When a (11-20)-oriented surface of GdZnPO (R-3m) (7.8 Å thick film) is calculated with HSE, the maximum atom-resolved spin moment is 6.852 Bohr magnetons.
When VSn₄S₅Se₅ (P3m1) is calculated with HSEsol, the maximum atom-resolved spin moment is 1.391 Bohr magnetons.
When MgNiO₂ (Pmmm) is calculated with GGA-PBEsol, the maximum atom-resolved spin moment is 1.287 Bohr magnetons.
When Np₄SO₃ (Pm-3m) is calculated with PBEsol+U, the maximum atom-resolved spin moment is 3.397 Bohr magnetons.
When CsRbMgCrH₆ (P3m1) is calculated with r2SCANh, the maximum atom-resolved spin moment is 2.027 Bohr magnetons and the energy relative to the composition-weighted average of Cs₂MgCrH₆ and Rb₂MgCrH₆ in their P-3m1 forms is 3.011 meV atom⁻¹.
When K₂H₂VOF₅ (C2/c) is calculated with r²SCAN, the maximum atom-resolved spin moment is 1.622 Bohr magnetons.
When orthorhombic LuFeO3 (Pnma) is calculated with r²SCAN, the maximum atom-resolved spin moment is 4.067 Bohr magnetons. As measured, LuFeO3 (P63cm) has an ordered moment of 2.84 μB (for Fe, 6 K, neutron diffraction).
When nickel incorporated on the iron sublattice in LiFeW₂O₈ (C2/c) (1/4 substitution) is calculated with GGA-PBEsol (remark: not the ground state), the maximum atom-resolved spin moment is 3.787 Bohr magnetons.
When LiFeSiO₄ (Pc) is calculated with r²SCAN, the maximum atom-resolved spin moment is 3.888 Bohr magnetons.
We ran HSE on a nanosheet of Mn₂NiO₈ (P-3) (N = 2 layers) and found that its maximum atom-resolved spin moment is 1.634 Bohr magnetons.
We ran HSE06+D3(BJ) on a nanosheet of VPtS₄ (C2/m) (1 monolayer) and found that its maximum atom-resolved spin moment is 1.207 Bohr magnetons.
When a neutral cobalt-site vacancy (site 1 of 2) in RhCo₃Al₄ (P4/mmm) (32 atoms per supercell) is calculated with GGA-PBEsol, the maximum atom-resolved spin moment is 0.186 Bohr magnetons.
When substitutional cadmium in lonsdaleite silicon (1/48 substitution) is calculated with LDA, the maximum atom-resolved spin moment is 0.000 Bohr magnetons.
We ran GGA-PBEsol on a (001)-oriented surface of NiBi₂O₆ (P4₂/mnm) (19.5 Å thick film) (remark: doubtful) and found that its maximum atom-resolved spin moment is 0.793 Bohr magnetons.
When a (11-20)-oriented surface of NaNiO₆I (P312) (9.9 Å thick film) is calculated with GGA-PBEsol, the maximum atom-resolved spin moment is 0.854 Bohr magnetons.
We ran GGA-PBEsol on KCrC₄H₄O₁₀ (C2/m) and found that its maximum atom-resolved spin moment is 2.490 Bohr magnetons.
When Sr₂IrCuO₆ (I4/m) is calculated with HSE (remark: not the ground state), the maximum atom-resolved spin moment is 1.446 Bohr magnetons.
When the (11-20) surface of PbRuTeO6 (P312) (7.9 Å film) is calculated with GGA-PBEsol, the maximum atom-resolved spin moment is 0.773 Bohr magnetons.
We ran AM05 on Ba2LaRuO6 (R-3) (remark: not the ground state) and found that its maximum atom-resolved spin moment is 1.867 Bohr magnetons. As measured, Ba2LaRuO6 (P-1) has an ordered moment of 1.96 μB (powder, for Ru, neutron diffraction).
When AmCl3 (P63/m) is calculated with TASK, the maximum atom-resolved spin moment is 6.155 Bohr magnetons.
When a (010)-oriented surface of In₂MnTeO₈ (Cmmm) (10.4 Å thick film) is calculated with GGA-PBEsol, the maximum atom-resolved spin moment is 2.521 Bohr magnetons.
We ran LAK on BaRuO₄ (I4₁/a) (remark: not the ground state) and found that its maximum atom-resolved spin moment is 1.093 Bohr magnetons.
We ran TM on Ca₂Ru₃O₈ (P1) and found that its maximum atom-resolved spin moment is 1.479 Bohr magnetons.
When the (101) surface of GdNbO4 (I41/a) (14.2 Å film) is calculated with HSE, the maximum atom-resolved spin moment is 6.946 Bohr magnetons.